With r2SCAN meta-GGA, we obtain for Pd9ZnBi2 in P4/mmm a D(E) averaged from about 0.4 eV below to about 0.4 eV above EF of 0.466 states/eV per atom.

Calculations on tetragonal Mg₂Pt₉Sb in P4/mmm with HSE06 hybrid DFT yield a D(E) averaged from about 0.4 eV below to about 0.4 eV above EF of 0.471 states/eV per atom.

With HSE06 hybrid DFT, we obtain for rhombohedral Li₃MgO in R3̄m a D(E) averaged from about 0.4 eV below to about 0.4 eV above EF of 0.367 states/eV per atom.

With r²SCAN+SOC, we obtain for triclinic Zn₇Ga₃ in P1̄ a D(E) averaged from about 0.4 eV below to about 0.4 eV above EF of 0.239 states/eV per atom.

With DFT-LDA, we obtain for neutral oxygen at an interstitial site (Oᵢ) in tetragonal CaMgIn in I4/mmm (30 atoms per supercell) a D(E) averaged from about 0.4 eV below to about 0.4 eV above EF of 0.626 states/eV per atom.

With WC+SOC, we obtain for tetragonal Hf₂Ge in I4/mcm a D(E) averaged from about 0.4 eV below to about 0.4 eV above EF of 0.468 states/eV per atom.

Calculations on the neutral strontium vacancy (VSr) (11-fold site) in monoclinic Sr₂PdGe₂ in C2/m (30 atoms per supercell) with HSEsol yield a D(E) averaged from about 0.4 eV below to about 0.4 eV above EF of 0.423 states/eV per atom.

With optB86b-vdW, we obtain for rhombohedral Sn₃Te₄ in R3̄m a D(E) averaged from about 0.4 eV below to about 0.4 eV above EF of 0.510 states/eV per atom.

With MS-B86bl, we obtain for neutral boron at an interstitial site (Bᵢ) in orthorhombic HfV₂P in Cmcm (24 atoms per supercell) a D(E) averaged from about 0.4 eV below to about 0.4 eV above EF of 0.517 states/eV per atom.

Calculations on As substituting for Nb in Nb2C in P-3m1 (1 in 18) with MS0 yield a D(E) averaged from about 0.4 eV below to about 0.4 eV above EF of 0.375 states/eV per atom.

Calculations on tetragonal Y₂Pt₄Al₃Ge in P4̄m2 with rMS-RPBEl yield a D(E) averaged from about 0.4 eV below to about 0.4 eV above EF of 0.440 states/eV per atom.

With GGA-PBEsol, we obtain for a neutral ruthenium-on-silicon antisite (RuSi) in orthorhombic RuCo₃Si₈ in Fmmm (24 atoms per supercell) a D(E) averaged from about 0.4 eV below to about 0.4 eV above EF of 0.429 states/eV per atom.

Calculations on neutral oxygen at an interstitial site (Oᵢ) in tetragonal Ta₃S₂ in I4/mmm (25 atoms per supercell) with r²SCAN+D3(BJ) yield a D(E) averaged from about 0.4 eV below to about 0.4 eV above EF of 0.524 states/eV per atom.

With HSE06 hybrid DFT, we obtain for monoclinic Sn₂Si₅C in Pm a D(E) averaged from about 0.4 eV below to about 0.4 eV above EF of 0.056 states/eV per atom.

With optB86b-vdW, we obtain for the neutral copper vacancy (VCu) (site 3 of 5) in monoclinic NiCu₇ in P2/m (32 atoms per supercell) a D(E) averaged from about 0.4 eV below to about 0.4 eV above EF of 0.474 states/eV per atom.

Calculations on rhombohedral Y₈PtGe₃Te₄ in R3̄m with r2SCAN meta-GGA yield a D(E) averaged from about 0.4 eV below to about 0.4 eV above EF of 0.410 states/eV per atom.

Calculations on an arsenic-for-sulfur substitution (AsS) (site 1 of 3) in monoclinic PtTa₂S₆ in C2/m (1 out of 18) with r2SCAN meta-GGA yield a D(E) averaged from about 0.4 eV below to about 0.4 eV above EF of 0.134 states/eV per atom.

Calculations on orthorhombic Zr₄Ti₂BSb₂ in Amm2 with TM yield a D(E) averaged from about 0.4 eV below to about 0.4 eV above EF of 0.533 states/eV per atom.

With BEEF-vdW, we obtain for monoclinic OsRu₂Pd₄ in C2/m a D(E) averaged from about 0.4 eV below to about 0.4 eV above EF of 1.240 states/eV per atom and an energy of mixing ΔE_mix (reference states: Os₃Pd₄ and Ru₃Pd₄, both in space group C2/m) of -3.947 meV atom⁻¹.

With r2SCAN meta-GGA, we obtain for the neutral zinc vacancy (VZn) (site 3 of 5) in tetragonal La₂Zn₇Ga in P4̄m2 (30 atoms per supercell) a D(E) averaged from about 0.4 eV below to about 0.4 eV above EF of 0.541 states/eV per atom.

With GGA-PBEsol, we obtain for tetragonal La₂Ag₃CuAl₄ in P4̄m2 a D(E) averaged from about 0.4 eV below to about 0.4 eV above EF of 0.643 states/eV per atom, a G_Hill of 29.32 GPa, a VRH Young's modulus of 79.08 GPa, an elastic stiffness c11 of 139.1 GPa, an elastic stiffness c12 of 45.71 GPa and an elastic stiffness c13 of 77.12 GPa.

With GGA-PBEsol, we obtain for a tin-for-titanium substitution (SnTi) in alpha-TiCr₂ (1 out of 8) a D(E) averaged from about 0.4 eV below to about 0.4 eV above EF of 0.722 states/eV per atom.

With r2SCAN meta-GGA, we obtain for trigonal MnCoGe in P31m (remark: doubtful: it relaxed to a cell whose proportions differ from the given one's by over 8%) a D(E) averaged from about 0.4 eV below to about 0.4 eV above EF of 0.342 states/eV per atom, a spin polarization near the Fermi level of -4.11 % and a maximum atom-resolved spin moment of 3.638 μ_B. As measured, MnCoGe (hexagonal Ni2In-type, P63/mmc) has an ordered moment of 2.4 μB (for Mn, NMR).

With rev-vdW-DF2, we obtain for a neutral Y vacancy (site 2 of 2) in Y6SiTe3S2 in C2/m (36-atom cell) a D(E) averaged from about 0.4 eV below to about 0.4 eV above EF of 0.365 states/eV per atom.